Computed values

At the PBEsol level, SbInNi2O6 in R3 (remark: doubtful: the gap is so narrow that the bands may be crossed or inverted) shows a calculated lowest direct bandgap of 0.223 eV. At the PBE+D3(BJ) level, ordered Sn0.4Si0.6C in R3m shows a calculated lowest direct bandgap of 1.977 eV. According to PBE, Li5PS4Cl2 in Amm2 (+1% biaxial strain in the (001) plane) has a calculated lowest direct bandgap of 2.913 eV. According to PBEsol, ordered Ga0.8Al0.2P in Cm has a calculated lowest direct bandgap of 1.741 eV. Experiment gives MgZn2O3 (alloy, P63mc) a band gap of 3.99 eV (film, optical transmission). At the HSE06@PBE level, magnesium zinc oxide (MgZn2O3) in P3m1 shows a calculated lowest direct bandgap of 2.999 eV. At the HSE06@PBE level, an ultrathin sheet of ordered MoSe0.5S1.5 (+0.8% biaxial strain in its plane) shows a calculated lowest direct bandgap of 1.998 eV. At the GW (G0W0@PBE) level, ZrPCl in P3m1 (-1.6% biaxial strain in the (0001) plane) shows a calculated lowest direct bandgap of 2.336 eV. According to PBEsol, BPO4 (boron orthophosphate) in P1 has a calculated lowest direct bandgap of 5.560 eV. According to GLLB-SC, ordered Sc0.5Al0.5N in Pna21 (at 9 GPa) has a calculated lowest direct bandgap of 3.582 eV. According to B3LYP, In2AlPAs2 in Cm (+1.6% uniaxial strain along [010]) has a calculated lowest direct bandgap of 1.951 eV. According to PBEsol, strontium calcium fluoride (Sr2CaF6) in Immm (at 10 GPa) has a calculated lowest direct bandgap of 7.611 eV. Experiment gives unstrained NaNbO3 (Pbcm) a smallest direct gap of 4.45 eV (295 K, spectroscopic ellipsometry). At the RPBE level, NaNbO3 (sodium metaniobate) in R3m (+1.6% biaxial strain in the (0001) plane) shows a calculated lowest direct bandgap of 3.453 eV. At the GW (G0W0@PBEsol) level, ordered Ge0.5Si0.5C in P3m1 shows a calculated lowest direct bandgap of 3.983 eV. At the PBE0@PBE level, Hf2GeSiO8 in P3m1 shows a calculated lowest direct bandgap of 6.313 eV. At the HSE06@PBE level, GaB2N2P in Cm (at 15 GPa) shows a calculated lowest direct bandgap of 1.851 eV. According to LDA, ordered In0.75Al0.25N in Pc has a calculated lowest direct bandgap of 0.545 eV.